DFT results

Formula & Space group & System & Method & Remark & Result & expt. \\
\hline
CaLaZn & I4mm & (110) surface, 12.7 Å film & HSE06 & doubtful: it includes the strain energy of another functional's geometry & surface energy 0.67 J/m² & - \\
Ge7S3SeTe3 & P1 & neutral Se vacancy, 70-atom cell, from the pure elements & LDA & doubtful: it includes the strain energy of another functional's geometry & formation energy 1.67 eV & - \\
Y2Sc5N7 & C2/m & (100) surface, 10.2 Å film & HISS+SOC & - & calculated band gap 2.00 eV & - \\
CsTlTeSe2 & C2/m & (010) surface, 5.4 Å film & r2SCAN & - & surface energy 0.13 J/m² & - \\
Cs2OsCl5Br & I4mm & S_Br center, 1 in 4 & r2SCAN+D3(BJ)-ATM & - & substitution energy 0.86 eV & - \\
Au2AgZn & P4/mmm & (110) surface, 4.2 Å film & PBEsol & - & surface energy 1.04 J/m² & - \\
YNiAl5 & P4/mmm & - & TM & - & density of states within about 0.4 eV of the Fermi level 0.335 states/eV per atom & - \\
α-NaSbS2 & - & - & HSE06 & - & calculated band gap 1.65 eV & optical gap = 1.73 eV (at room temperature, by diffuse reflectance, on a powder) \\